First-principles data

TaS2, sheet by DFT (PBEsol) → lowest q = 0 optical phonon frequency ν_opt (minus sign if imaginary) 227.2 cm-1
gallium sesquioxide (space group R3m), lattice parameters set to Al2O3 values by SevenNet-l3i5+D3(BJ) (machine-learned potential) → lowest q = 0 optical phonon frequency ν_opt (minus sign if imaginary) 133.0 cm-1
trigonal tellurium (space group P3121) by r2SCAN+D3(BJ) → lowest q = 0 optical phonon frequency ν_opt (minus sign if imaginary) 89.23 cm-1
Mg2SSe (space group R-3m), (11-20) biaxial strain, ε = +2.4% by DFT (PBEsol) → lowest q = 0 optical phonon frequency ν_opt (minus sign if imaginary) 115.4 cm-1
Sr2NCl (space group R-3m), -4.5% biaxial strain in the (0001) plane, other dimensions held by DFT (PBE) → lowest q = 0 optical phonon frequency ν_opt (minus sign if imaginary) 115.8 cm-1
cubic BaSnO3 (space group Pm-3m) by PET-OMat-S (machine-learned potential) → lowest q = 0 optical phonon frequency ν_opt (minus sign if imaginary) 118.2 cm-1
SnGeO2 (space group P4/nmm), +3% biaxial strain in the (001) plane, other dimensions held by DFT-LDA → lowest q = 0 optical phonon frequency ν_opt (minus sign if imaginary) -106.4 cm-1
InGa2As3 (space group P3m1) by DFT-LDA → lowest q = 0 optical phonon frequency ν_opt (minus sign if imaginary) 44.17 cm-1
SrGaGeH (space group P3m1) by DFT (PBE) → lowest q = 0 optical phonon frequency ν_opt (minus sign if imaginary) 108.4 cm-1
Mo2SSe3, sheet, +0.75% biaxial strain in its plane by GFN1-xTB (tight binding) → lowest q = 0 optical phonon frequency ν_opt (minus sign if imaginary) 90.80 cm-1
1T-hafnium(IV) selenide by DFT-LDA → lowest q = 0 optical phonon frequency ν_opt (minus sign if imaginary) 104.7 cm-1
Si3C2Ge (space group P3m1) by PET-OMAD-S (machine-learned potential) → lowest q = 0 optical phonon frequency ν_opt (minus sign if imaginary) 133.8 cm-1
Na3Fe3NiO8 (space group R-3m) by CHGNet 0.3.0 (machine-learned potential) → lowest q = 0 optical phonon frequency ν_opt (minus sign if imaginary) 66.86 cm-1
3R-moly disulfide, (0001) biaxial strain, ε = +1% by PBE+D3(BJ) → lowest q = 0 optical phonon frequency ν_opt (minus sign if imaginary) 283.7 cm-1, relative permittivity εr (electronic contribution, averaged over directions) 13.29, static refractive index n(0) averaged over directions 3.646 [observed: unstrained MoS2 (2H, P63/mmc): electronic permittivity 15.2 (in the basal plane, infrared reflectivity); unstrained MoS2 (3-layer polytype, R3m): refractive index 4.12 (at 1520 nm, in the basal plane, s-SNOM imaging of waveguide modes)]
ScLuIn2O6 (space group P-3m1) by MACE-MPA-0 (machine-learned potential) → lowest q = 0 optical phonon frequency ν_opt (minus sign if imaginary) -108.4 cm-1
InBN2 (space group P-4m2) by PET-OMAD-S (machine-learned potential) → lowest q = 0 optical phonon frequency ν_opt (minus sign if imaginary) 252.2 cm-1
NbWSe4 (space group P-6m2), (0001) biaxial strain, ε = -3.6% by PBE+D3(BJ) → lowest q = 0 optical phonon frequency ν_opt (minus sign if imaginary) 28.63 cm-1
Ca3Ag3P2As (space group P-6) by PET-OMat-S (machine-learned potential) → lowest q = 0 optical phonon frequency ν_opt (minus sign if imaginary) 67.26 cm-1
LuPtCu4 (space group F-43m) by PET-OMat-S (machine-learned potential) → lowest q = 0 optical phonon frequency ν_opt (minus sign if imaginary) 80.85 cm-1
Al3P2As (space group P3m1), -1.5% uniaxial strain along [0001] by DFT (PBEsol) → lowest q = 0 optical phonon frequency ν_opt (minus sign if imaginary) 72.83 cm-1
GeS, sheet, +1.5% biaxial strain in its plane by SevenNet-0 (machine-learned potential) → lowest q = 0 optical phonon frequency ν_opt (minus sign if imaginary) 58.76 cm-1
Cd3Mg3S5Se (space group P3m1) by PET-OMat-S (machine-learned potential) → lowest q = 0 optical phonon frequency ν_opt (minus sign if imaginary) 27.68 cm-1
AgCuAl2 (space group P-6m2), (0001) biaxial strain, ε = -1% by PET-MAD-S 1.6 (machine-learned potential) → lowest q = 0 optical phonon frequency ν_opt (minus sign if imaginary) 66.02 cm-1
gallium monotelluride, 2D slab, uniaxial strain of +3% in the sheet plane, transverse to the shortest primitive vector, no Poisson relaxation by PBEsol+D3(BJ) → lowest q = 0 optical phonon frequency ν_opt (minus sign if imaginary) 38.27 cm-1